At the r²SCAN level, KTiTe2 in R-3m, no. 166 shows a formation energy of -1.03 eV/atom.

At the r²SCAN+D4 level, LiGa4GeSb3 in P-43m, no. 215 shows a formation energy of -0.25 eV/atom.

At the r²SCAN level, CuAl2S4 in Fd-3m, no. 227 shows a formation energy of -0.96 eV/atom.

At the r²SCAN+U level, Co7(CO3)(P2O7)3 in P-1 shows a formation energy of -2.03 eV/atom.

At the r²SCAN+rVV10 level, Hf2PNS in R-3m, no. 166 shows a formation energy of -1.70 eV/atom.

At the r²SCAN+rVV10 level, Pt2In2Te5 in P2/m, no. 10 shows a formation energy of -0.34 eV/atom.

According to r²SCAN+rVV10, CoGeNS2 in Pca2_1, no. 29 has a formation energy of -0.28 eV/atom.

At the r²SCAN level, Co2NiCu5 in R-3m, no. 166 shows a formation energy of 0.04 eV/atom.

At the r²SCAN level, NaAuHfO3 in P21/c shows a formation energy of -2.32 eV/atom.

According to r²SCAN+U, CoIrO3 in P-1, no. 2 has a formation energy of -1.02 eV/atom.

At the r²SCAN+U+rVV10 level, W2MoO7 in P2_1/c, no. 14 shows a formation energy of -2.12 eV/atom.

At the r²SCAN+rVV10 level, AgTaSb2Te6 in P1, no. 1 shows a formation energy of -0.16 eV/atom.

According to r²SCAN+rVV10, Mn2Au3Sb3 in C2/m, no. 12 has a formation energy of -0.12 eV/atom.

According to r²SCAN, BaZnSnSe4 in P3_1, no. 144 has a formation energy of -1.15 eV/atom.

At the r²SCAN+rVV10 level, BiSc3Te6 in P2/m, no. 10 shows a formation energy of -1.12 eV/atom.

According to r²SCAN, strontium metaniobate in Amm2, no. 38 has a formation energy of -3.08 eV/atom.

According to r²SCAN+rVV10, Cr3Mn2 in I4/mmm, no. 139 has a formation energy of 0.03 eV/atom.

According to r²SCAN+U, LaCo2AlO5 in P3c1, no. 158 has a formation energy of -2.45 eV/atom.

According to r²SCAN, Hf4NbC4 in I4/m, no. 87 has a formation energy of -0.91 eV/atom.

At the r²SCAN+U level, huebnerite manganese tungsten oxide shows a formation energy of -2.25 eV/atom. As measured, it has a formation enthalpy of -1305 kJ/mol, or -2.254 eV/atom (monoclinic, 298 K).

According to r²SCAN, Lu2O3 in C2/m has a formation energy of -3.62 eV/atom. In experiments on Lu2O3 (Ia-3), the formation enthalpy is -1878 kJ/mol (powder, 298 K, combustion calorimetry).

At the r²SCAN level, SrNi5Si2P in Cmcm, no. 63 shows a formation energy of -0.65 eV/atom.

At the r²SCAN level, BaZrNbSe5 in P-1, no. 2 shows a formation energy of -1.55 eV/atom.

At the r²SCAN level, Ti2TaN2 in P4/nmm, no. 129 shows a formation energy of -1.53 eV/atom.